Calculated properties

1. Mg₂RhH₇ (space group R-3m): r2SCAN formation enthalpy -0.31 eV/atom
2. Hg₃AlOF₇ (space group Cm): r2SCAN+D4 formation enthalpy -2.15 eV/atom
3. inverse perovskite LiBaH₃: rev-vdW-DF2 V/N 12.6 Å^3/atom
4. K₄Li₃Be₃(BF₄)F₁₂ (space group P-43n): HSE06 calculated band-gap energy 9.12 eV
5. Y₃Os₈B₆ (space group Fmmm): r2SCAN density 13.35 g/cm³, energy relative to competing phases 60 meV per atom, atomisation energy per atom 7.15 eV/atom, N(EF) 0.63 per eV per atom
6. LiBaLuO₃ (space group Cmcm): r2SCAN+rVV10 formation enthalpy -3.13 eV/atom
7. HoBi (space group Fm-3m): r2SCAN+rVV10 V/N 30.5 Å^3/atom [lab value: volume = 30.20 Å³/atom (diffraction)]
8. GaAlI2Cl2 (space group Cmcm): r2SCAN+D4 density 3.28 g/cm³
9. CuFe₂GaTe₄ (space group I-42m): HSE06 calculated band-gap energy 1.73 eV
10. Sr₂MgMoN₄ (space group P3₁21): PBEsol calculated band-gap energy 2.47 eV
11. Ag₄PbSI₄ (space group P3m1): r2SCAN formation enthalpy -0.36 eV/atom
12. SnNbS₂ (space group P-6m2): r2SCAN, from the optical spectrum ωp,intra 4.45 eV
13. PbTe2F10 (space group P-4m2): HSE06 calculated band-gap energy 6.35 eV
14. PtBr₂ (space group P2₁/c): r2SCAN+D4 density 7.52 g/cm³, energy relative to competing phases 25 meV per atom [lab value: PtBr2 (phase not stated): density = 6.652 g/cm³]
15. Ca2Ga2O2Se3 (space group P-3m1): r2SCAN+rVV10 magnetic moment 0.00 μ_B/atom
16. Tl₂HgI₄ (space group I-42m): r2SCAN+rVV10 magnetic moment 0.00 μ_B/atom